Ba<sub>3</sub>V<sub>2</sub>O<sub>8</sub> in R-3m, Cr<sub>V</sub> center, 1/4 substitution by MGGAC => calculated largest energy gap near the Fermi level 2.459 eV, calculated HOMO-LUMO gap 0.000 eV; vs measured: undoped Ba3V2O8 (R-3m): optical gap 3.57 eV (powder, diffuse reflectance edge)
Ga<sub>2</sub>AlSb<sub>3</sub> in P6<sub>3</sub>mc, V<sub>Sb</sub><sup>0</sup> center (next to 3 Al and 1 Ga), supercell of 36 atoms by HSE (remark: doubtful) => total spin moment m<sub>s</sub> of the cell 1 μ_B
Ga5AlP2Sb4 in P1, neutral Ga vacancy (site 2 of 3), 24-atom cell, from the pure elements by SCAN (remark: doubtful: it includes the strain energy of another functional's geometry) => formation enthalpy 2.70 eV
ZrAuIn in P63mc, (11-20) surface, 6.9 Å film by HSE (remark: doubtful: it includes the strain energy of another functional's geometry) => E<sub>surf</sub> 1.65 J/m2